formula & symmetry & theory & remark & volume per atom [Å³ per atom] & experimental value \\
\hline
GaAlSb2 & P-4m2, No. 115 & DFT (LDA) & - & 28.1 & - \\
PbSn3O8 & Cmmm & SevenNet-0 (machine-learned potential) & - & 13.1 & - \\
MnNiTe2 & R-3m, No. 166 & DFT-PBEsol & - & 19.8 & - \\
Li2TaNbO6 & C2, No. 5 & MACE-MPA-0 (machine-learned potential) & - & 12.6 & - \\
Al2SbAs & P-4m2 & SCAN & - & 26.0 & - \\
Na3YCl6 (sodium yttrium chloride) & R-3, No. 148 & PET-MAD-S 1.6 (machine-learned potential) & - & 26.5 & Na3YCl6 (P21/c): volume = 25.23 Å³/atom (293 K, diffraction) \\
Si3GeSn2 & P3m1, No. 156 & SevenNet-l3i5 (machine-learned potential) & - & 25.4 & - \\
BaSr2Si6N2O12 & P-3 & DFT-r2SCAN & - & 13.1 & - \\
Ag2Cd & Immm & DFT-PBE & - & 18.9 & - \\
TlInTe5 & I-4, No. 82 & PBE+D3(BJ) & - & 34.4 & - \\
TiSe (titanium monoselenide) & Pnma, No. 62 & SevenNet-0 (machine-learned potential) & - & 17.6 & volume = 17.56 Å³/atom (diffraction) \\
BiSbI6 & R3, No. 146 & MACE-MPA-0+D3(BJ) (machine-learned potential) & - & 40.8 & - \\
Zn4Cd4S4Se3Te & Pm & DFT-PBE & - & 25.4 & - \\
ScSiGeNbO8 & I-4m2, No. 119 & DFT (LDA) & - & 10.5 & - \\
Zn3CdSe2S2 & Pm, No. 6 & PET-OMat-S (machine-learned potential) & - & 23.3 & - \\
LiCd & Fd-3m & PET-OMAD-S (machine-learned potential) & - & 18.0 & - \\
CsSbO3 & Pm-3m, No. 221 & MACE-MPA-0 (machine-learned potential) & - & 14.7 & - \\
Pb4Hf2TiSnO12 & I4mm & LAK & - & 14.0 & - \\
Li3LaCSe & P3m1 & PET-MAD-S 1.6+D3(BJ) (machine-learned potential) & - & 15.4 & - \\
Sn3Ge2 & Cm, No. 8 & PET-OMat-S (machine-learned potential) & - & 31.4 & - \\
antiperovskite Sr3PbO & Pm-3m & DFT-PBE & - & 28.3 & volume = 27.32 Å³/atom (diffraction) \\
CsGaS2-mC16 & C2/c & PET-OMat-S (machine-learned potential) & - & 33.1 & volume = 30.83 Å³/atom (diffraction) \\
InGaP2 & P3m1, No. 156 & DFT-PBEsol & - & 22.7 & - \\
CsPbBrCl2 perovskite & P4/mmm, No. 123 & DFT (LDA) & - & 35.5 & - \\
Sn2Pb6Se5S3 & Pm & PET-OMat-S (machine-learned potential) & - & 28.5 & - \\
MgCd2S3 & Pmn21, No. 31 & DFT-r2SCAN & - & 24.4 & - \\
Pr & P63/mmc & DFT-PBEsol & doubtful & 22.9 & Pr (Fm-3m): volume = 34.37 Å³/atom (diffraction) \\
PtPdGe2 & Pmn21 & PET-OMat-S (machine-learned potential) & - & 16.8 & - \\
Ba2ZrSnO6 & P4/mmm, No. 123 & DFT-PBEsol & - & 14.3 & - \\
Cu5Al & P2/m, No. 10 & DFT-PBE & - & 12.4 & - \\
NaLiMg2V2O8 & Amm2, No. 38 & DFT-PBE & - & 11.7 & - \\
AlN & Fm-3m & PBE+D3(BJ) & - & 8.2 & AlN (P63mc): volume = 10.43 Å³/atom (diffraction) \\